According to r2SCAN meta-GGA, CsO3Br in R3m has a volume per atom of 20.1 Å³ per atom. At the DFT (PBEsol) level, half-Heusler ScNiBi shows a density ρ of 8.855 g cm⁻³, a nearest-neighbor distance averaged over all atoms of 2.670 Å, a cell length a of 6.167 Å and an average nearest-neighbor distance at the 4-coordinate Sc site of 2.670 Å. When it is measured, a = 6.182 Å (powder XRD). At the DFT (PBEsol) level, RbYS2 in R-3m (-2% isotropic strain within the (0001) plane) shows a volume per atom of 25.7 Å³ per atom. In the lab, unstrained RbYS2 (R-3m) shows a volume of 26.95 Å³/atom (302 K, diffraction). According to PBEsol on HSE06 bands + SOC, niningerite (MgS) has an electron mobility averaged over all directions at 300 K of 139.4 cm²/(V s). According to LDA (VWN), 1T-LiTiS2 in P-3m1 has a density of states N(E) averaged over approximately EF ± 0.2 eV of 0.489 states/eV per atom and a mean magnitude of the group velocity on the Fermi surface of 3.891 10⁵ m/s. At the DFT-LDA level, wurtzite ZnS in P63mc shows a calculated minimum vertical band gap of 2.123 eV. As measured, it has a band gap of 3.91 eV (2H, 2 K, gap at Gamma). At the HSE06@PBE level, ordered Ga0.5Al0.5N in R3m (ε_[1-100] = +1%, uniaxial) shows a calculated minimum vertical band gap of 3.933 eV. At the GLLB-SC level, zinc-blende CdSe shows a calculated minimum vertical band gap of 1.455 eV. As measured, it has a band gap of 1.7 eV (zincblende, 300 K). According to PBE+D3(BJ), orthorhombic SiS2 in Ibam (ε_[100] = +2.4%, uniaxial) has a distance from sulfur to the furthest atom in its first coordination sphere of 2.142 Å and an avg. transverse strain εT of -0.932 %. According to DFT (PBE), NbW3 in Pm-3m has a volume per atom of 16.9 Å³ per atom. According to r2SCAN meta-GGA, fcc Ir has an elastic stiffness coefficient c44 of 282.1 GPa, a direction-averaged Drude plasma frequency of 10.81 eV, a (ρλ)_avg over directions of 3.718 10⁻¹⁶ Ω m², a polycrystalline Poisson's ratio ν (Hill average) of 0.235, a longitudinal sound speed in the polycrystalline material of 5.590 km s⁻¹ and a polycrystalline shear wave velocity of 3.291 km s⁻¹. Experimentally, it has a C44 of 270 GPa (0 K), a Poisson's ratio of 0.26, a longitudinal speed of sound of 5.38 km/s (298 K) and a transverse speed of sound of 3050 m/s, or 3.05 km/s (fcc). Experimentally, Ir (Fm-3m) has a product of resistivity and mean free path of 3.8 10⁻¹⁶ Ω m² (film, 295 K, by Fuchs' model, Fuchs-Sondheimer fit of resistivity against thickness). According to optB86b-vdW, NaZnSb in P4/nmm (2 GPa) has a density of states N(E) averaged over approximately EF ± 0.2 eV of 0.100 states/eV per atom. At the r2SCAN meta-GGA level, TiC in Fm-3m (at the lattice parameters of ZrC) shows a Debye temperature from elastic wave velocities of 624.4 K. At the DFT (PBEsol) level, ordered Mg0.5Zn0.5O in P-6m2 (-3% isotropic strain within the (0001) plane) shows a longitudinal sound speed in the polycrystalline material of 6.910 km s⁻¹, a polycrystalline shear wave velocity of 3.174 km s⁻¹ and a Debye temperature from elastic wave velocities of 481.3 K. According to DFT (PBE), ordered Zn0.75Cd0.25O in Pm-3m has a Hill-averaged shear modulus GH of 53.63 GPa, an E_Hill of 144.1 GPa, a maximum zone-centre vibrational frequency of the computational cell of 505.5 cm-1, a polycrystalline Poisson's ratio ν (Hill average) of 0.343, a longitudinal sound speed in the polycrystalline material of 5.701 km s⁻¹ and a polycrystalline shear wave velocity of 2.785 km s⁻¹. At the r2SCAN meta-GGA level, LaCuSi in P63/mmc shows a direction-averaged Drude plasma frequency of 2.312 eV, a bare in-plane plasma frequency ωp,ab of 2.654 eV, an ωp ∥ c of 1.396 eV, a (ρλ)_avg over directions of 41.47 10⁻¹⁶ Ω m², a basal-plane ρλ of 33.44 10⁻¹⁶ Ω m² and a ρ0λ along c of 79.72 10⁻¹⁶ Ω m².